Simulation summary

When monoclinic Fe2Pt3Ni (P2/m) ([001]–[010] shear strain: +1.5%) is calculated with GGA-PBEsol, the computed E_gap is 0.00 eV. We ran GGA-PBEsol on Pr2CN2O2 (P-3m1) (-0.75% uniaxial strain along [11-20]) and found that its mean atomic volume is 15.1 Å³/atom. When Pb2FeTaO6 (Fm-3m) is calculated with GGA-PBEsol (remark: doubtful: the run may have ended in a false, metastable or unconverged electronic or spin state), the maximum local spin moment is 0.889 μB. In the lab, Pb2FeTaO6 (alloy, R3m) shows an ordered moment of 3.08 μB (for Fe, 10 K, neutron powder diffraction). When Pb2ZrHfO6 (P4/mmm) is calculated with HSE06@PBE, the computed E_gap is 3.51 eV. We ran GGA-PBE on SrCaCo2O4 (I4/mmm) (-0.75% biaxial strain in the (110) plane) and found that its magnetization M is 0.52 μ_B/atom. We ran CHGNet 0.3.0 (machine-learned potential) on hexagonal LiNbO2 (lithium niobite) (P6_3/mmc) (under uniaxial strain of -2.4% in the [0001] direction) and found that its strain energy per atom is 1.759 meV atom⁻¹ and its uniaxial stress (+ tensile, − compressive) is -2.543 GPa. We ran rev-vdW-DF2 on hexagonal ordered W0.75Mo0.25Te2 (P-6m2) and found that its lattice constant a is 3.535 Å, its c-axis length is 28.20 Å, its mass density is 9.075 g/cm3 and its average nearest-neighbour interatomic distance is 2.735 Å. We ran GGA-PBEsol on rhombohedral KScO2 (R-3m) (under uniaxial strain of -3% in the [1-100] direction) and found that its lowest zone-centre optic mode frequency (negative when imaginary) is 127.6 cm⁻¹. When tetragonal TiVO4 (I-4m2) (relaxed from F222) is calculated with GGA-PBE, the mean density of states in a window of roughly ±0.2 eV centred on E_F is 0.548 states/eV per atom, the spin polarization near E_F is 95.44 %, the maximum local spin moment is 0.978 μB and the relative total energy (I-4m2 phase taken as zero) is 0.00 meV atom⁻¹. We ran GGA-PBE on orthorhombic CoCu3 (Cmmm) ((001) biaxial strain, ε = +3%) (remark: doubtful: the average over energy may be far from the value at the Fermi level itself, and can even change the other way) and found that its mean density of states in a window of roughly ±0.2 eV centred on E_F is 0.695 states/eV per atom and its spin polarization near E_F is -50.45 %. When orthorhombic ZrO2 (zirconium dioxide) (Pca2_1) (+1.6% strain along [001], no Poisson relaxation) is calculated with GGA-PBE, the average nearest-neighbour interatomic distance is 2.081 Å, the minimum distance from Zr to its nearest neighbors is 2.050 Å and the longest Zr–neighbour distance in the first coordination sphere is 2.328 Å. We ran GGA-PBEsol on monoclinic ZnCd2Hg3S3Te3 (Cm) ((001) biaxial strain, ε = -1%) and found that its mean atomic volume is 28.1 Å³/atom.